Simulation summary

Calculations on Ta2PdSi2 [Immm] (on the lattice of Zr2PdSi2) with r²SCAN yield a lowest optical phonon frequency at Γ (imaginary shown as negative) of 31.16 1/cm. With MS2, we obtain for AuPt [P63/mmc] a volume of 16 Å3/atom. Calculations on S6Te2V3W [P3m1] with HSE yield an electronic DOS in a window of about ±0.4 eV centered on the Fermi energy of 0.088 states/eV per atom, a spin polarization around the Fermi energy of 44.55 % and a largest local magnetic moment (spin contribution) of 1.177 μ_B. Calculations on Co4Pt2Ni2AlSi3 [Fmm2] with GGA-PBEsol yield an electronic DOS in a window of about ±0.4 eV centered on the Fermi energy of 0.813 states/eV per atom, a VRH shear modulus G of 59.74 GPa, an E_VRH of 162.5 GPa, a highest phonon frequency at q = 0 for the cell used in the calculation of 441.4 1/cm, a Co2PtNiSi2–Co2PtNiAl2 mixing energy (P-4m2 endmembers as reference) of -6.857 meV/atom and a Poisson's ratio ν_H in the Hill approximation of 0.360. Calculations on PNO [Cc] with PET-OMAD-S (machine-learned potential) yield a volume of 13 Å3/atom. Calculations on As7P5Ru3 [P1] (ε_[010] = +1%, uniaxial) with HSE yield a calculated E_g (direct) of 1.814 eV. With HSE, we obtain for P4Pd4Zr3 [I-42m] a calculated band gap E_g of 0.0 eV. With LDA, we obtain for NSnYZn2 [P4/mmm] an electronic DOS in a window of about ±0.2 eV centered on the Fermi energy of 0.160 states/eV per atom. Calculations on Cr2In [I4/mmm] with SCAN (remark: doubtful: it includes the strain energy of another functional's geometry) yield a formation energy of 0.2 eV/atom. Calculations on Cu2Se3Si [Cmc21] with PET-OMAD-S (machine-learned potential) yield a volume of 20 Å3/atom. With AM05, we obtain for O2Zn [Pa-3] (remark: without LO-TO splitting) a highest Γ-point phonon frequency of 870 1/cm. With r²SCAN+SOC, we obtain for CSiVW [Pmm2] an electronic DOS in a window of about ±0.2 eV centered on the Fermi energy of 0.537 states/eV per atom and an avg. Fermi velocity v_F of 2.819 10⁵ m/s. With GGA-PBEsol, we obtain for CuAu-ordered GaAlAs2 [P-4m2] (remark: without LO-TO splitting) a highest Γ-point phonon frequency of 367 1/cm. Calculations on Mo2TaW [P4/mmm] (constrained to the WMo2Cr lattice) with r²SCAN yield an average nearest-neighbor distance of 2.670 Å and an avg. NN distance at the Ta site (8 neighbors) of 2.690 Å. Calculations on AgLaOSe [P4/nmm] (+2% axial strain along [001] at fixed cross-section) with MACE-MPA-0 (machine-learned potential) yield a ΔE vs. the undeformed cell of 1.978 meV/atom and a stress along the uniaxial loading direction (positive for tension) of 1.563 GPa. Calculations on Al2In3P2Sb3 [R3m] (ε_[1-100] = +3%, uniaxial) with GGA-PBEsol yield a ΔE vs. the undeformed cell of 4.929 meV/atom and a stress along the uniaxial loading direction (positive for tension) of 1.812 GPa. Calculations on Hf2S [P63/mmc] with LAK yield a calculated band gap E_g of 0.0 eV. With HSE06+D3(BJ), we obtain for BiI6Rh [C2] a volume of 36 Å3/atom. With HSE06+BSE, we obtain for CaGeO5Zr [C2/c] ((001)-plane biaxial strain: +0.8%) an index of refraction n at a wavelength of 589 nm accounting for electron-hole attraction of 2.007. With HSE, we obtain for Cs3H4KO4 [P1] a calculated band gap E_g of 5.3 eV. Calculations on Na2S5 [C2/m] with GGA-PBEsol (remark: without LO-TO splitting) yield a highest Γ-point phonon frequency of 469 1/cm. In the lab, Na2S5 (Pnma) shows a highest zone-centre phonon of 488 cm⁻¹ (powder, Raman). With optB88-vdW, we obtain for MoS6V2 [R-3] (constrained to the MoSn2S6 lattice) a calculated band gap E_g of 0.0 eV. Calculations on Ga6P2AsSb3 [P3m1] (+3.6% uniaxial strain along [0001]) with r²SCAN yield an avg. transverse strain ε_T of -0.579 %. With GGA-PBEsol, we obtain for Bi2O11Ti4 [C2/m] (+1% axial strain along [010] at fixed cross-section) a ΔE vs. the undeformed cell of 1.236 meV/atom and a stress along the uniaxial loading direction (positive for tension) of 3.239 GPa.